CsFeP2O7 (P21/c): calculated and measured properties

Volume
- measured: 14.09 Å³/atom (293 K, diffraction)
- calculated, r²SCAN+U: 14.28 Å³/atom